DFT results

| Compound | Symmetry | Case | Functional | Remark | Result | expt. |
|---|---|---|---|---|---|---|
| cubic Ti4IrRh3As4 | P-43m, no. 215 | on the lattice of Hf4IrRh3As4 | vdW-DF-cx | - | electron effective mass m* 0.68 m₀ | - |
| MoReS3Se | P3m1 | at 4 GPa | rev-vdW-DF2 | - | DOS spin polarization near EF 7.02 %; largest on-site spin moment 0.212 μB | - |
| Cu2TiSe2Te | Imm2 | +3% biaxial strain in the (001) plane, other dimensions held | DFT (PBEsol) | doubtful: the gap is so narrow that the bands may be inverted | electron effective mass m* 1.89 m₀ | - |
| monoclinic Y3AsS | P21/m, no. 11 | - | hybrid DFT (HSE06) | - | calculated bandgap 0.0 eV | - |
| AlB2-type zirconium diboride | - | -1% uniaxial strain along [1-100] | SOGGA | - | mean atomic volume 10 A^3/atom | unstrained ZrB2 (P6/mmm): volume 10.18 Å³/atom (diffraction) |
| hexagonal WAu5 | P-62m, no. 189 | +2.4% biaxial strain in the (0001) plane | DFT (r2SCAN) | - | average DOS within approximately ±0.2 eV of the Fermi level 0.515 states/eV per atom; ⟨σ∥⟩ (tension positive) 5.579 GPa | - |
| InSe | I4/mmm | - | MS0 | - | formation energy from the elements -0.4 eV per atom | InSe (phase not stated): formation enthalpy -28 kcal/mol (298 K) |
| rhombohedral ScIn2Al2Sb5 | R3m, no. 160 | - | PET-OMAD-S (machine-learned potential) | - | elastic tensor component C44 7.60 GPa; Poisson's ratio (Hill) 0.363; polycrystalline P-wave velocity 3.663 km s⁻¹; speed of sound (shear waves, polycrystal) 1.697 km s⁻¹; Debye temperature from elastic wave velocities 178.7 K | - |